First-principles data

In2Ga5As7 (space group P1) (+1.2% biaxial strain in the (100) plane) was studied in r²SCAN, where its volume equals 24.7 A^3/atom.

AlB2Mn2 MAB phase (+1.2% uniaxial strain along [100]) was studied in CHGNet 0.3.0 (machine-learned potential), where its volume equals 9.3 A^3/atom. Experiment gives unstrained AlB2Mn2 (Cmmm) a volume of 9.35 Å³/atom (diffraction).

Within PET-OMAD-S (machine-learned potential), BiInS2Te (space group #44) (at 2 GPa) is found to have a volume of 27.2 A^3/atom.

GeO8Zr3 (space group #121) (-1% uniaxial strain along [110]) was studied in PET-MAD-S 1.6 (machine-learned potential), where its volume equals 10.9 A^3/atom. In the lab, unstrained GeO8Zr3 (I-42m) shows a volume of 10.91 Å³/atom (diffraction).

In2AlAsSb2 (space group I-4m2) was studied in LDA, where its volume equals 29.8 A^3/atom.

intermetallic TiTaAl4 (space group #74) was studied in PBEsol, where its volume equals 15.7 A^3/atom.

AlTaO4 (aluminum tantalum oxide) (space group #12) (-2.25% uniaxial strain along [010]) was studied in PET-MAD-S 1.6 (machine-learned potential), where its volume equals 11.6 A^3/atom. Measurements on unstrained AlTaO4 (C2/m) find a volume of 11.73 Å³/atom (diffraction).

Within PET-OMAD-S (machine-learned potential), K2AuAlI6 (potassium gold aluminum iodide) (space group #123) (at 4 GPa) is found to have a volume of 32.6 A^3/atom.

Within PET-MAD-S 1.6 (machine-learned potential), beta-AlLi is found to have a volume of 15.9 A^3/atom.

Within SevenNet-l3i5 (machine-learned potential), ScB4As5 (space group R3m) is found to have a volume of 15.8 A^3/atom.

Within PET-MAD-S 1.6+D3(BJ) (machine-learned potential), Ca3MgF8 (calcium magnesium fluoride) (space group #65) (-2% biaxial strain in the (010) plane) is found to have a volume of 12.1 A^3/atom.

Au2InGaO4 (space group C2/m) was studied in PBEsol, where its volume equals 13.2 A^3/atom.

ScFeO3 (scandium iron oxide) (space group #161) was studied in PET-OMat-S (machine-learned potential), where its volume equals 11.2 A^3/atom.

Within MACE-MPA-0 (machine-learned potential), SiO2 (space group Pna21) (+0.8% uniaxial strain along [001]) is found to have a volume of 15.8 A^3/atom. When unstrained SiO2 (P3221) is measured, the volume is 12.54 Å³/atom (diffraction).

Cd6SSe3Te2 (space group #12) was studied in PBEsol, where its volume equals 23.4 A^3/atom.

Within GFN1-xTB (tight binding), MoS2Se6W3 (space group #156) (-3% uniaxial strain along [1-100]) is found to have a volume of 18.1 A^3/atom.

Within RPBE, otavite (CdCO3) (space group R-3c) is found to have a volume of 12.5 A^3/atom. In experiments on CdCO3 (R-3c), the volume is 11.39 Å³/atom (diffraction).

Within PBE+U, Cu2Bi2Cr2O9 (copper bismuth chromium oxide) (space group #14) is found to have a volume of 14.8 A^3/atom.

Within LDA, TaC (tantalum carbide) (space group #189) is found to have a volume of 11.7 A^3/atom. In the lab, TaC (Fm-3m) shows a volume of 11.04 Å³/atom (diffraction).

In8S3Se4Te (space group #156) was studied in r2SCAN+D3(BJ), where its volume equals 29.2 A^3/atom.

intermetallic MnCuPd2 (space group #47) was studied in PBE (remark: not the ground state), where its volume equals 14.3 A^3/atom.

ScInGaN3 (scandium indium gallium nitride) (space group #156) was studied in PET-OMAD-S (machine-learned potential), where its volume equals 11.0 A^3/atom.

BInP2 (space group #115) was studied in PBEsol, where its volume equals 17.5 A^3/atom.

Within PBE, GdZnPb (space group P63/mmc) is found to have a volume of 24.8 A^3/atom.

θ-Al2Cu was studied in PBE, where its volume equals 14.9 A^3/atom. Experimentally, it has a volume of 14.96 Å³/atom (diffraction).

PbZnSeTe (space group P3m1) was studied in PET-OMAD-S (machine-learned potential), where its volume equals 31.6 A^3/atom.

Within PET-OMat-S (machine-learned potential), Sb2Se3V3 (space group #189) (+1.2% uniaxial strain along [0001]) is found to have a volume of 20.7 A^3/atom.

Within PBE, Cs2LiAlI6 (cesium lithium aluminum iodide) (space group #123) is found to have a volume of 41.9 A^3/atom.

Within GFN1-xTB (tight binding), CuI (space group Fm-3m) is found to have a volume of 24.3 A^3/atom. Experiment gives CuI (F-43m) a volume of 29.08 Å³/atom (diffraction).

Within PBE+D3(BJ), Sb4S3Te3 (space group C2/m) is found to have a volume of 28.2 A^3/atom.

Within MACE-MPA-0+D3(BJ) (machine-learned potential), Mg3ZnSe4 (space group P3m1) is found to have a volume of 25.3 A^3/atom.

MnNi3B2C2 (space group P-6m2) was studied in LDA, where its volume equals 7.9 A^3/atom.